With a switching path (energies and Berry phases in r2SCAN+rVV10), we obtain for PI3 (R3) an ideal switching field of 13.3 MV/cm.

With a calculation of effective masses (r2SCAN on HSE06's structure, without spin-orbit coupling), we obtain for SrBa2AsN (Ama2) a smallest principal effective mass of holes of 0.20 m_e, a hole effective mass in the heaviest direction of 0.68 m_e, an energy separation to the next band at the valence band maximum of 0.20 eV, a minimum energy separation to the next conduction band for states near the CBM of 0.17 eV, a smallest energy separation to the next band among states near the valence band maximum of 0.12 eV and an average effective mass of the heavier carrier (r2SCAN) of 0.49 m_e.

Calculations on KCu2F5 (Cmmm) with r2SCAN meta-GGA yield a volumetric mass density of 4.25 g/cc, a decomposition energy ΔE_d (compound minus competing phases) of 28 meV atom⁻¹ and a cohesive energy (E_coh) of 3.78 eV atom⁻¹.

Calculations on olivine-type Mg2SiS4 with r2SCAN, of the electrons alone yield a refractive index (RI) of 2.148 and a linear birefringence of 0.095.

With G0W0@r2SCAN, we obtain for Na3PO2S2 (P21/c) (gap: G0W0) a computed G0W0 direct quasiparticle gap of 6.12 eV.

Calculations on Rb2PdSb2 (Cmcm) (temperature: 300) with Boltzmann equation in PET-MAD, on a structure that the potential relaxed and DFT didn't yield a fractional contribution of the wave-like channel to κ_ph at room temperature from the BTE using a machine-learning potential (MLP) of 18 %, a 4-phonon scattering normalised by total scattering for heat-transporting modes at room temperature (phonon Boltzmann equation, MLFF) of 19 % and a cutoff MFP giving half of the total lattice thermal conductivity at room temperature by the BTE with a machine-learned force field of 8.2 nm.

With r2SCAN meta-GGA, we obtain for SrMgIn6 (Fm-3m) a formation energy from the elements of -0.2 eV atom⁻¹.

Calculations on LuLa4 (R-3m) with r2SCAN+rVV10 yield a volumetric mass density of 6.86 g/cc, a decomposition energy ΔE_d (compound minus competing phases) of 24 meV atom⁻¹, a cohesive energy (E_coh) of 4.28 eV atom⁻¹ and a D(E_F) of 1.18 per eV per atom.

Calculations on Na3SBr (Pm-3m) with r2SCAN meta-GGA yield a magnetic moment of 0.0 μB/atom.

As measured, Ca3SiO (Pnma) has a band gap of 0.87 eV (powder, diffuse reflectance). Calculations on Ca3SiO (Pnma) with HSE06 hybrid DFT yield a computed minimum direct band gap of 0.62 eV, a volumetric mass density of 2.62 g/cc and a decomposition energy ΔE_d (compound minus competing phases) of -17 meV atom⁻¹.

In experiments on YCu3Te3 (trigonal, P-3), the density is 6.4 g/cm³ (directly measured, not X-ray). Calculations on YCu3Te3 (R-3) with r2SCAN+rVV10 yield a volumetric mass density of 6.71 g/cc, a decomposition energy ΔE_d (compound minus competing phases) of 45 meV atom⁻¹ and a cohesive energy (E_coh) of 4.06 eV atom⁻¹.

With r2SCAN meta-GGA, we obtain for ordered Cd0.5Zn0.5S (I-42d) (without spin polarization) a volume of 22 Å³ per atom.

With r2SCAN meta-GGA, we obtain for Mg3Pd2Hg (P4/mmm) a computed E_gap of 0.0 eV.

With r2SCAN meta-GGA, we obtain for PtCdO3 (Cmcm) a magnetic moment of 0.0 μB/atom.

Calculations on AlPS4 (I222) with HSE06 hybrid DFT yield a computed E_gap of 3.4 eV.

Calculations on ScLa3Sb3Te2 (P63/mcm) with r2SCAN+rVV10 yield a largest principal plasma frequency of 4.30 eV and a ratio of the highest to the intermediate plasma energy ħω_p of 3.3.